Crystal	Space group	System	Method	Remark	Result	lab value
(110) Mn$_{2}$ScO$_{4}$ surface	#74	-	r²SCAN	-	surface energy 0.94 J/m²	-
matlockite-type SrBrF	P4/nmm	(001) surface	HSE06, as a correction to r2SCAN+rVV10	-	HSE06 ionisation potential (IP) 8.15 eV; E$_{vac}$ − E$_{CBM}$ (HSE06, most stable face) 1.78 eV	-
VTeSe	#160	-	r2SCAN+rVV10	-	cell volume per atom 23.0 Å^3/atom	-
Ti$_{2}$ZnN	#63	-	HSE06	-	calculated VBM–CBM gap 0.00 eV	-
scandium monocarbide	#62	-	PBEsol	-	cell volume per atom 12.1 Å^3/atom	-
monoclinic germanium phosphide	#12	-	DD-r2SCANH with spin-orbit coupling	-	lowest direct band-to-band transition energy minus band gap in DD-r2SCANH 0.26 eV	-
(101) MgZr$_{2}$N$_{3}$ surface	#62	-	r²SCAN	-	work function 2.39 eV	-
NdRhIn$_{2}$	#63	-	r2SCAN+rVV10	-	ΔH$_{f}$ -0.73 eV/atom	-
AlCu2Sm	Pnma	-	r²SCAN	-	cell volume per atom 17.9 Å^3/atom	-
In$_{4}$Ge$_{2}$O$_{8}$(OH)F$_{3}$	#7	-	r²SCAN	-	cell volume per atom 12.5 Å^3/atom	-
Bi$_{7}$V$_{24}$SbO$_{72}$	#5	-	HSE06	-	calculated band gap in the presence of spin-orbit coupling 3.47 eV	-
Be$_{2}$PH	#6	-	HSE06	-	magnetization M 0.00 μB/atom	-
LiNbO3-type zinc metastannate	-	-	r2SCAN, with faces that a learned potential relaxed and DFT didn't	-	E$_{form}$ of a 5 nm particle from MLFF-relaxed slabs not re-relaxed in DFT -1.585 eV/atom	-
Sc$_{5}$Pb$_{3}$	#193	nonmagnetic calculation	r2SCAN+rVV10	-	cell volume per atom 24.0 Å^3/atom	Sc5Pb3 (P63/mcm): volume = 23.90 Å³/atom (diffraction)
(001) orthorhombic Ag$_{3}$Sn surface	-	-	RPBE	-	DFT-RPBE adsorption energy E$_{ads}$ of H 0.348 eV; RPBE adsorption energy of CO -0.01 eV; DFT-RPBE adsorption energy of atomic hydrogen minus that of CO 0.36 eV	-
Tb2OsAl4Si2	I4/mmm	-	r²SCAN	4f moments left out	magnetization M 0.00 μB/atom	-
(001) Cu$_{2}$MgSiSe$_{3}$S surface	#8	-	r²SCAN	may be polar	surface energy 1.02 J/m²	-
Pr$_{3}$Cu$_{2}$Al$_{3}$	#63	-	r²SCAN	-	cell volume per atom 22.5 Å^3/atom	-
In$_{5}$Sn$_{2}$Bi$_{5}$	#12	-	r2SCAN+rVV10	-	calculated VBM–CBM gap 0.00 eV	-
calcium tellurate	#60	-	r2SCAN+rVV10	-	volumetric mass density 4.69 g/cm³; E$_{compound}$ − E$_{competing}$ phases -36 meV per atom; cohesive energy E$_{c}$ 4.71 eV/atom	-
BaCaHg2	Fm-3m	-	r²SCAN	-	rigidity modulus 12 GPa; elastic modulus (E) 31 GPa	-
Sc$_{3}$NiSi$_{3}$	#12	-	r2SCAN+rVV10	-	ΔH$_{f}$ -0.90 eV/atom	-
Zr$_{3}$GeO$_{8}$	#121	-	r2SCAN+rVV10	-	volumetric mass density 6.00 g/cm³; E$_{compound}$ − E$_{competing}$ phases 0 meV per atom; cohesive energy E$_{c}$ 7.04 eV/atom	-
B2 MgRh	-	helium in an interstitial position (He$_\text{i}$)	r²SCAN	-	net cell magnetic moment change ΔM for one added He atom 0.00 Bohr magnetons	-